Calculated properties

H5 K3 Zn1 (space group I4/mcm, tetragonal), biaxially strained by -1.5% in the (001) plane by DFT-PBEsol → lattice constant a 7.237 Å, lattice constant c 11.10 Å, density 2.145 g/cm³, mean distance to the nearest neighbour 2.109 Å, shortest distance from H to its first shell of neighbours 1.642 Å, longest distance from H to its first shell of neighbours 2.774 Å [lab value: unstrained H5 K3 Zn1 (I4/mcm): a = 7.582, c = 11.167 Å (diffraction)]
anti-CdI2-type Ti2O (space group P-3m1, trigonal) by DFT-PBEsol → lattice constant a 2.954 Å, lattice constant c 4.728 Å, density 5.193 g/cm³, mean distance to the nearest neighbour 2.111 Å [lab value: a = 2.96 Å (anti-CdI2 type, 298 K), density 5 g/cm³ (hexagonal, X-ray density)]
Sn4GeSi7 (space group Pm), -2% biaxial strain in the (001) plane by DFT-PBEsol → lattice constant a 6.990 Å, lattice constant b 4.043 Å, lattice constant c 10.10 Å, density 4.328 g/cm³, mean distance to the nearest neighbour 2.407 Å, shortest distance from Ge to its first shell of neighbours 2.410 Å
O3 Pb1 Ti1 (space group Amm2, orthorhombic) by DFT-PBE → lattice constant a 3.908 Å, lattice constant b 5.692 Å, lattice constant c 5.848 Å, density 7.738 g/cm³, mean distance to the nearest neighbour 1.985 Å, shortest distance from Ti to its first shell of neighbours 1.832 Å [lab value: O3 Pb1 Ti1 (P4mm): density 7.96 g/cm³]
γ-MgH2 (space group Pbcn, orthorhombic), Pbcn starting configuration by DFT-r2SCAN → lattice constant a 4.475 Å, lattice constant b 5.403 Å, lattice constant c 4.904 Å, density 1.474 g/cm³, mean distance to the nearest neighbour 1.908 Å, shortest distance from Mg to another atom 1.908 Å [lab value: a = 4.521, b = 5.438, c = 4.934 Å (295 K, powder diffraction, on the paper's own axes); MgH2 (tetragonal, P42/mnm): density 1.45 g/cm³ (298 K)]
B2 N1 P1 (space group Pmm2, orthorhombic), at a pressure of 1.5 GPa by PBE+D3(BJ) → lattice constant a 2.820 Å, lattice constant b 6.479 Å, lattice constant c 5.022 Å, density 2.411 g/cm³, mean distance to the nearest neighbour 1.553 Å, shortest distance from B to its first shell of neighbours 1.446 Å
Cr1 Pt1 Te4 (space group P2/m, monoclinic), at a pressure of 8 GPa by rev-vdW-DF2 → lattice constant a 5.290 Å, lattice constant b 3.879 Å, lattice constant c 6.664 Å, density 9.197 g/cm³, mean distance to the nearest neighbour 2.640 Å, shortest distance from Cr to its first shell of neighbours 2.631 Å
Cd2 Pb2 Sn1 Te5 (space group R3m, rhombohedral), biaxially strained by -1.5% in the (0001) plane by DFT-r2SCAN → lattice constant a 4.402 Å, lattice constant c 55.50 Å, density 7.468 g/cm³, mean distance to the nearest neighbour 3.125 Å, shortest distance from Pb to its first shell of neighbours 3.218 Å, longest distance from Pb to its first shell of neighbours 3.232 Å
Eu2IrZn3 (space group P63/mmc) by PBE+U → lattice constant a 5.666 Å, lattice constant c 8.958 Å
Fe1 Nb1 O2 Se2 (space group P2/m, monoclinic), spin-polarized, FM by rev-vdW-DF2 → lattice constant a 5.411 Å, lattice constant b 3.160 Å, lattice constant c 5.701 Å, density 5.785 g/cm³, mean distance to the nearest neighbour 2.159 Å, β of the conventional cell 94.12 °
Sn2GeSiO8 (space group Cmmm) by DFT-PBEsol → lattice constant a 6.362 Å, lattice constant b 6.491 Å, lattice constant c 6.021 Å, density 6.226 g/cm³, mean distance to the nearest neighbour 1.865 Å, shortest distance from O to its first shell of neighbours 1.787 Å
Ag1 Li3 Ni3 O8 (space group R-3m, rhombohedral), at a pressure of 15 GPa by DFT-PBEsol → lattice constant a 5.704 Å, lattice constant c 13.17 Å, density 5.808 g/cm³, mean distance to the nearest neighbour 1.912 Å, shortest distance from Ag to its first shell of neighbours 2.072 Å, longest distance from Ag to its first shell of neighbours 2.072 Å
Au1 Cl6 Cs2 Sb1 (space group P4/mmm, tetragonal), at a pressure of 1 GPa by DFT-PBEsol → lattice constant a 5.192 Å, lattice constant c 10.80 Å, density 4.547 g/cm³, mean distance to the nearest neighbour 2.780 Å, shortest distance from Cl to its first shell of neighbours 2.596 Å, longest distance from Cl to its first shell of neighbours 2.793 Å
Ni1 P1 Zr2 (space group P21/m, monoclinic) by DFT-PBE → lattice constant a 5.263 Å, lattice constant b 3.647 Å, lattice constant c 7.477 Å, density 6.718 g/cm³, mean distance to the nearest neighbour 2.504 Å, β of the conventional cell 110.4 ° [lab value: a = 5.264, b = 3.676, c = 7.293 Å (experimental cell quoted from ICSD 84826, on the paper's own axes)]
Ge4 Ni3 Pt1 (space group Cmmm, orthorhombic), at a pressure of 4 GPa by DFT-PBEsol → lattice constant a 5.836 Å, lattice constant b 11.72 Å, lattice constant c 3.051 Å, density 10.53 g/cm³, mean distance to the nearest neighbour 2.552 Å, shortest distance from Pt to its first shell of neighbours 2.657 Å
Br2 P2 Pt1 V2 (space group C2/m, monoclinic), -2% strain applied along the [100] axis by DFT-PBE → lattice constant a 12.44 Å, lattice constant b 3.505 Å, lattice constant c 6.266 Å, density 6.493 g/cm³, mean distance to the nearest neighbour 2.404 Å, shortest distance from V to its first shell of neighbours 2.292 Å
Ca (space group Fm-3m, cubic), at a pressure of 8 GPa by DFT-PBE → lattice constant a 5.007 Å, density 2.120 g/cm³, mean distance to the nearest neighbour 3.541 Å [lab value: Ca (α, Fm-3m) at ambient pressure: density 1.55 g/cm³ (300 K)]
Bi1 Mn2 O6 Sb1 (space group R3, rhombohedral) by DFT-PBE → lattice constant a 5.598 Å, lattice constant c 14.10 Å, density 6.987 g/cm³, mean distance to the nearest neighbour 2.034 Å
Hf2 N4 Ti1 Zr1 (space group P2/m, monoclinic), biaxially strained by +1% in the (001) plane by DFT-PBE → lattice constant a 5.469 Å, lattice constant b 3.217 Å, lattice constant c 5.558 Å, density 9.972 g/cm³, mean distance to the nearest neighbour 2.244 Å, shortest distance from N to its first shell of neighbours 2.230 Å
CdCo2O3 (space group P3m1), at 16 GPa by DFT-PBEsol → lattice constant a 3.146 Å, lattice constant c 7.815 Å, density 6.898 g/cm³, mean distance to the nearest neighbour 1.902 Å, mean distance from the Cd site to its 4 nearest neighbours 2.135 Å
Mo1 S2 Se2 W1, 2D sheet by DFT-PBE → lattice constant a 3.255 Å, lattice constant b 11.26 Å, mean distance to the nearest neighbour 2.454 Å, height between the outermost atoms 3.455 Å, shortest distance from Se to its first shell of neighbours 2.538 Å, longest distance from Se to its first shell of neighbours 2.560 Å
fresnoite (Ba2TiSi2O8), biaxially strained by +4.5% in the (001) plane by DFT-r2SCAN → lattice constant a 8.936 Å, lattice constant c 4.983 Å, density 4.229 g/cm³, mean distance to the nearest neighbour 1.810 Å, shortest distance from Ti to its first shell of neighbours 1.681 Å, longest distance from Ti to its first shell of neighbours 1.681 Å [lab value: unstrained Ba2TiSi2O8 (fresnoite, P4bm): a = 8.518, c = 5.211 Å (single crystal, X-ray diffraction), density 4.43 g/cm³]
Ta4WMo3N8 (space group C2/m), +0.75% biaxial strain in the (010) plane by DFT-r2SCAN → lattice constant a 11.66 Å, lattice constant b 5.803 Å, lattice constant c 4.969 Å, density 12.91 g/cm³, mean distance to the nearest neighbour 2.201 Å, shortest distance from Mo to its first shell of neighbours 2.211 Å
Fe1 Pd1 (space group Pm-3m, cubic) by DFT-PBEsol (remark: not the ground state) → lattice constant a 2.999 Å, density 9.992 g/cm³, mean distance to the nearest neighbour 2.597 Å